Simulation summary

| Formula | Space group | Case | Functional | Remark | Result | measured |
|---|---|---|---|---|---|---|
| InGaAs₂ | No. 156 | - | PET-OMat-S (machine-learned potential) | without LO-TO splitting | highest zone-center phonon 229 cm-1 | - |
| SnGeSi₈ | No. 160 | +0.75% biaxial strain in the (0001) plane | DFT (PBE) | - | energy relative to the unstrained cell 1.333 meV/atom; mean in-plane stress, positive in tension 1.330 GPa | - |
| Ga2TeSe | P-6m2 | P-6m2 order with 30% unlike pairs | HSE06@PBE | - | computed band gap 0.75 eV | GaTe0.5Se0.5 (alloy, monoclinic, C2/m): band gap 1.8 eV (nanostructure, photoluminescence) |
| Sc5In2N7 | R-3m | - | PW91 | - | computed band gap 0.79 eV | - |
| platinum monosilicide | No. 129 | - | WC+SOC | - | density of states within about 0.2 eV of the Fermi level 0.135 states/eV per atom | - |
| SrSnZr₂O₆ | No. 123 | - | DFT (r2SCAN) | - | computed smallest direct gap 3.312 eV | - |
| Sn₃PbGe₄Si₄ | No. 8 | +1% uniaxial strain along [010] | rev-vdW-DF2 | - | density of states within about 0.4 eV of the Fermi level 0.066 states/eV per atom | - |
| B20 CoSi | P213 | -3% biaxial strain in the (001) plane | GFN1-xTB (tight binding) | without LO-TO splitting | highest zone-center phonon 471 cm-1 | unstrained CoSi (P213): highest zone-centre phonon 420 cm⁻¹ (single crystal, infrared reflectivity) |
| HfVO₄ | No. 113 | spins ferromagnetic | DFT (PBEsol) | - | volume 11.0 Å³/atom | - |
| Ge₄TeSe₃ | No. 160 | +2.4% uniaxial strain along [0001] | DFT (PBEsol) | doubtful | energy relative to the unstrained cell 1.632 meV/atom | - |
| Ge2SSe | - | sheet, +4% uniaxial strain along a shortest lattice vector, other dimensions held | CHGNet 0.3.0 (machine-learned potential) | doubtful: it relaxed to a cell whose proportions differ from the given one's by over 8% | lowest optical phonon at the zone centre (negative if imaginary) 44.05 cm⁻¹ | - |
| Ta₃NbS₁₀ | No. 99 | at 1 GPa | DFT (PBE) | - | lattice constant a 6.497 Å; lattice constant c 11.20 Å; density 3.359 g/cm³; mean distance to the nearest neighbour 2.318 Å; shortest distance from S to its first shell of neighbours 2.262 Å; longest distance from S to its first shell of neighbours 2.363 Å | - |
| wurtzite InSb | P63mc | - | DFT (r2SCAN) | - | computed band gap 0.37 eV | InSb (zinc blende, F-43m): band gap 0.17 eV (300 K, FTIR transmittance) |
| In2AlP2Sb | Imm2 | - | DFT (r2SCAN) | - | volume 26.8 Å³/atom | - |
| RuNiSi | No. 216 | - | PET-OMat-S (machine-learned potential) | - | elastic constant C11 194.0 GPa; elastic constant C12 181.7 GPa; elastic constant C44 -3.76 GPa | - |
| CuAu-ordered GaAlAs₂ | - | +3% uniaxial strain along [100], other dimensions held | DFT-LDA | - | mean distance to the nearest neighbour 2.446 Å; shortest distance from As to its first shell of neighbours 2.445 Å; longest distance from As to its first shell of neighbours 2.469 Å | - |